{"formula": "LiLa2AuO2Te2", "sg": "P-4m2, tetragonal", "case": "+1.5% biaxial strain in the (001) plane", "xc": "r2SCAN meta-GGA", "average volume per atom [Å3/atom]": 22}
{"formula": "BaAg2S2", "sg": "P-3m1, trigonal", "xc": "DFT (PBEsol)", "average volume per atom [Å3/atom]": 23, "experiment": "volume = 23.97 Å³/atom (diffraction)"}
{"formula": "Ag2Al2SSe3", "sg": "C2, monoclinic", "case": "+3.6% uniaxial strain along [100]", "xc": "DFT-LDA", "average volume per atom [Å3/atom]": 23}
{"formula": "ZrVAl2", "sg": "P4/mmm, tetragonal", "xc": "HSE06 hybrid DFT", "average volume per atom [Å3/atom]": 16}
{"formula": "Al6PAs5", "sg": "C222, orthorhombic", "case": "-0.75% biaxial strain in the (001) plane", "xc": "r2SCAN meta-GGA", "average volume per atom [Å3/atom]": 22}
{"formula": "CsRbLi3Br5", "sg": "Cm, monoclinic", "xc": "r2SCAN meta-GGA", "average volume per atom [Å3/atom]": 30}
{"formula": "C54 TiSi2", "sg": "Fddd", "case": "-1% biaxial strain in the (010) plane", "xc": "MACE-MPA-0 (machine-learned potential)", "average volume per atom [Å3/atom]": 14, "experiment": "unstrained TiSi2 (Fddd): volume = 14.14 Å³/atom (diffraction)"}
{"formula": "Rh (rhodium)", "sg": "P63/mmc, hexagonal", "case": "+1% biaxial strain in the (0001) plane", "xc": "PET-OMat-S (machine-learned potential)", "average volume per atom [Å3/atom]": 14, "experiment": "unstrained Rh (Fm-3m): volume = 13.75 Å³/atom (diffraction)"}